{"formula": "tetragonal LaCoSi(0 0 1) surface", "sg": "No. 129", "xc": "PBEsol", "work function [eV]": 2.16, "expt.": "LaCoSi (P4/nmm): work function = 2.7 eV"}
{"formula": "Nb2Mo7C6O2N2", "sg": "P-3m1", "case": "(0001) surface", "xc": "r2SCAN", "work function [eV]": 7.03}
{"formula": "cubic Hf₃Pt(3 1 0) surface", "sg": "No. 223", "xc": "r2SCAN", "work function [eV]": 3.63}
{"formula": "S-MgCuAl₂(1 3 0) surface", "xc": "r2SCAN", "work function [eV]": 4.08}
{"formula": "Sc3Ti3N5", "sg": "C2/m", "case": "(13-3) surface", "xc": "r2SCAN", "work function [eV]": 2.85}
{"formula": "orthorhombic IrPd₂Sb₂Te(0 1 3) surface", "sg": "No. 62", "xc": "r2SCAN", "work function [eV]": 4.70}
{"formula": "tetragonal GaZr₂AsS₂(0 0 1) surface", "sg": "No. 115", "xc": "r2SCAN", "work function [eV]": 4.70}
{"formula": "hexagonal Ta₄Rh₃(10-11) surface", "sg": "No. 191", "xc": "r2SCAN", "work function [eV]": 3.89}